DFT results

With GGA-PBEsol, we obtain for a (001)-oriented surface of muriate of potash (film 15.6 angstroms in thickness) a VBM depth below vacuum of 6.25 eV. Measurements on KCl (Fm-3m) find an ionisation energy of 8.6 eV (slow-electron absorption).
With HSE06@PBE, we obtain for a (110)-oriented surface of elemental silicon (7.7 Å thick hydrogen-passivated film) a calculated VBM–CBM gap of 1.85 eV. When bulk Si (diamond, Fd-3m) is measured, the band gap is 1.14 eV.
Calculations on Bi substituting for Nb in Nb2CN (P-3m1) (under +2% of biaxial strain in the (0001) plane, 1 in 18) with GGA-PBEsol yield an energy of substitution of 6.38 eV.
With HSEsol, we obtain for O3-type sodium thiochromite a magnetization M of 0.75 Bohr magnetons per atom.
Calculations on N-site C (CN) in willemite-II trisilicon tetranitride (C doping level: 6.25%) with HSE06 (remark: doubtful) yield a calculated maximum bandgap in the neighbourhood of the Fermi energy of 2.424 eV. Measurements on undoped Si3N4 (amorphous) find a band gap of 5.0 eV (approximate value).
With HSEsol, we obtain for a (11-20)-oriented surface of yttrium monoaluminate (R-3c, rhombohedral) (film 10.6 angstroms in thickness) a calculated VBM–CBM gap of 5.50 eV.
With r²SCAN, we obtain for H2NiO2 (P-3m1) a hole effective mass mh* harmonically averaged over directions of 1.272 m_e and a largest atomic spin magnetic moment of 1.686 μ_B. Experimentally, it has an ordered moment of 2 μB (beta, brucite type, powder, for Ni, neutron diffraction).
Calculations on a (110)-oriented surface of β-elemental tin (film 8.4 angstroms in thickness) with GGA-PBE (remark: doubtful) yield a DOS near EF (about ±0.2 eV) of 0.692 states/eV per atom.
Calculations on a (11-20)-oriented surface of ordered Cd0.5Zn0.5Te (P3m1, trigonal) (film 9.0 angstroms in thickness) with PBE+D3(BJ) yield a conduction band minimum below the vacuum level of 3.71 eV.
Calculations on neutral antisite Ta on the Nb sublattice (TaNb) in TaNbCN (R3m, rhombohedral) (28-atom supercell, elemental reference states) with GGA-PBEsol yield a defect formation energy of 0.07 eV.
With r2SCAN+rVV10, we obtain for a (0001)-oriented surface of quartz-type germanium(IV) oxide (film 5.8 angstroms in thickness) a calculated VBM–CBM gap of 2.30 eV. Experiment gives bulk GeO2 (hexagonal, quartz type, P3121) a band gap of 6.6 eV.
Calculations on a (100)-oriented surface of Cu2TlSe2 (I4/mmm, tetragonal) (film 7.6 angstroms in thickness) with WC yield a calculated VBM–CBM gap of 0.00 eV.
With GGA-PBEsol, we obtain for Ga4Al2PN5 (C2, monoclinic) an electron effective mass of 0.18 m_e.
Calculations on As substituting for S (site 4 of 5) in a sheet of Nb2W2MoS10 (1 in 20) with r²SCAN yield a lattice parameter a of 3.267 Å, a cell parameter along the b axis of 14.27 Å, a thickness between the outermost atoms of 3.315 Å, a mean distance between the dopant and its 3 nearest neighbours of 2.581 Å and a relative change in area per atom of 0.348 %.
Calculations on the (110) surface of AlSb (F-43m) (15.4 Å film) with GGA-PBE yield an average nearest-neighbor distance ⟨dNN⟩ of 2.686 Å, a z_max − z_min of the slab's atomic positions of 13.75 Å and a minimum interatomic distance of 2.664 Å.
With GGA-PBEsol, we obtain for a (100)-oriented surface of ordered Sc0.8In0.2N (C2/m, monoclinic) (film 18.4 angstroms in thickness) a WF of 3.40 eV.